First-principles data

Crystal & Symmetry & System & Functional & Remark & Result & experiment \\
\hline
tetragonal BaTiO$_3$ & - & (001) in-plane biaxial strain of +2% & PBEsol & - & mean atomic volume 13.0 Å³/atom & unstrained BaTiO3 (P4mm): volume = 12.81 Å³/atom (298 K, diffraction) \\
tetragonal GeSiO$_4$ & I$\bar{4}$ & - & PBE & doubtful & orientationally averaged effective hole mass (harmonic average) 5.001 m_0 & - \\
tetragonal FeCo$_6$Pt$_7$ & P4/mmm & - & EAM (force field) & - & elastic tensor component C$_{44}$ 96.18 GPa; isotropic Poisson ratio (VRH) 0.372; longitudinal acoustic velocity (polycrystalline average) 4.417 km/s; transverse elastic wave velocity in the polycrystal 1.996 km/s; Debye temperature from elastic constants 285.9 K & - \\
tetragonal MoCu & P4/mmm & - & PBE & - & mean atomic volume 13.9 Å³/atom & - \\
SnSeTe & - & free-standing 2D crystal & PBEsol & - & electronic DOS in a window of about ±0.2 eV centered on the Fermi energy 0.614 states/eV per atom & - \\
Cu3HgC & Pm-3m & -2.4% biaxial strain in the (001) plane & MACE-MPA-0 (machine-learned potential) & - & energy relative to the unstrained structure 10.53 meV/atom; avg. in-plane stress (+ = tension) -5.858 GPa & - \\
hexagonal AlB$_3$N$_4$ & P$\bar{6}$m2 & pressurized to 1.5 GPa & GW (G0W0@PBE) & - & theoretical minimum direct band gap 3.948 eV & - \\
monoclinic LiMn$_3$O$_6$ & Cm & - & r²SCAN & - & magnetic moment per atom 1.00 Bohr magnetons per atom & - \\
Nb$_2$CAs MAX phase & P6$_3$/mmc & (0001)-plane biaxial strain: +2.4%, cell clamped out of plane & r²SCAN & - & mean distance to the closest neighbouring atom 2.379 Å; shortest bond length from As to its first coordination sphere 2.715 Å; longest As bond length in the first coordination shell 2.715 Å & - \\
monoclinic YScAlInN$_4$ & Cm & uniaxial strain ε = -1.2% along [001] & PET-MAD-S 1.6 (machine-learned potential) & - & mean atomic volume 11.9 Å³/atom & - \\
Cr3FeO6 & R3 & - & PBE & - & formation energy -1.80 eV/atom & - \\
monoclinic Hg$_3$Bi$_2$S$_2$Cl$_8$ & C2/m & - & PET-OMAD-S+D3(BJ) (machine-learned potential) & - & mean atomic volume 25.1 Å³/atom & volume = 26.40 Å³/atom (293 K, diffraction) \\
tetragonal ZrOS & P4/nmm & -3.6% biaxial strain in the (110) plane & GLLB-SC & - & orientationally averaged effective hole mass (harmonic average) 0.550 m_0 & - \\
rhombohedral LaYAl$_2$O$_6$ & R32 & - & vdW-DF-cx & - & mean atomic volume 10.6 Å³/atom & - \\
orthorhombic Ti$_2$N$_2$O & Cmc2$_1$ & - & PW91 & doubtful & orientationally averaged effective hole mass (harmonic average) 2.019 m_0 & - \\
trigonal RuCoNiAl$_6$ & P$\bar{3}$m1 & - & PBEsol & - & mean atomic volume 15.3 Å³/atom & - \\
monoclinic NiNbO$_2$S$_2$ & Pm & pressurized to 8 GPa & PET-OMat-S (machine-learned potential) & - & mean atomic volume 13.8 Å³/atom & - \\
rhombohedral KNbV$_2$O$_8$ & R$\bar{3}$ & - & PBE+U & - & mean atomic volume 17.3 Å³/atom & - \\
monoclinic GaAlP$_2$ & Cm & uniaxial strain ε = +2.4% along [010] & r²SCAN & - & longest Al bond length in the first coordination shell 2.382 Å; mean lateral strain ε$_{lat}$ -0.556 % & - \\
calcite-type FeBO$_3$ & - & - & PBEsol & not the ground state & mean atomic volume 8.9 Å³/atom & volume = 8.95 Å³/atom (diffraction) \\
monoclinic Ge$_2$SSe & P2$_1$/m & - & rev-vdW-DF2 & - & m$_e$* 0.26 m_0 & - \\
c-BN & - & pressurized to 1.5 GPa & PBE0@PBE & - & theoretical bandgap energy 6.49 eV & BN (zincblende, F-43m) at ambient pressure: band gap = 6.4 eV (300 K) \\
tetragonal PdPb$_2$ & I4/mcm & (001) in-plane biaxial strain of +1.5% & PBE & - & electronic DOS in a window of about ±0.2 eV centered on the Fermi energy 0.531 states/eV per atom; energy relative to the unstrained structure 3.390 meV/atom; avg. in-plane stress (+ = tension) 1.518 GPa & - \\
orthorhombic SnSi & Pmma & - & PET-MAD-S 1.6 (machine-learned potential) & - & mean atomic volume 27.0 Å³/atom & - \\
CuBr & - & free-standing 2D crystal, same cell size and shape as CuI & LDA & - & E$_{vac}$ − E$_{VBM}$ 5.45 eV & - \\
trigonal Sc$_2$YN$_3$ & P$\bar{3}$m1 & (0001) in-plane biaxial strain of -1% & PBEsol & - & ε$_{zz}$ (z normal to the (0001) plane) 0.481 % & - \\
tetragonal Ba$_2$ZrTiO$_6$ & P4/mmm & (100)-plane biaxial strain: +2%, cell clamped out of plane & PBEsol & - & theoretical minimum direct band gap 2.193 eV & - \\
monoclinic Y$_3$In$_2$Al$_3$N$_8$ & Cm & (001) in-plane biaxial strain of -2.4% & PBEsol & - & orientationally averaged effective hole mass (harmonic average) 0.672 m_0; energy relative to the unstrained structure 16.95 meV/atom; avg. in-plane stress (+ = tension) -9.623 GPa & - \\
tetragonal InGaN$_2$ & P$\bar{4}$m2 & - & GFN1-xTB (tight binding) & - & bulk modulus B 87 GPa & - \\
tetragonal RbLaHf$_2$S$_6$ & P4/mmm & - & PBEsol & - & formation energy -1.65 eV/atom & - \\
W & - & - & PBEsol & - & elastic tensor component C$_{44}$ 152.2 GPa; isotropic Poisson ratio (VRH) 0.292; longitudinal acoustic velocity (polycrystalline average) 5.257 km/s; transverse elastic wave velocity in the polycrystal 2.849 km/s; Debye temperature from elastic constants 377.9 K & C44 = 151 GPa (bcc, single crystal, 298 K), Poisson's ratio = 0.27 (polycrystal, 298 K, typical value, isotropic), longitudinal speed of sound = 5320 m/s (293 K), transverse speed of sound = 2.89 km/s (ultrasonic), Debye temperature = 315 K (calorimetric, fit at T near theta/2) \\
monoclinic Ge$_5$Si$_{11}$ & Pm & (010)-plane biaxial strain: +2%, cell clamped out of plane & r²SCAN & - & mean distance to the closest neighbouring atom 2.397 Å; shortest bond length from Ge to its first coordination sphere 2.408 Å; longest Ge bond length in the first coordination shell 2.496 Å & - \\